Calculated properties

Compound, Space group, System, Functional, Calculated VBM–CBM gap [eV], observed
Ge1 N2 Zn1, No. 166, -, mBEEF, 1.27, "Ge1 N2 Zn1 (Pna21): band gap 3.2 eV (powder, diffuse reflectance at room temperature)"
Mg4 O5 Zn1, No. 166, at 6 GPa, DFT-r2SCAN, 4.46, -
ZnTaN2, P4/mmm, -, AM05+SOC, 0.00, -
Cd1 F6 Rb2 Zn1, No. 225, -, BEEF-vdW, 3.55, -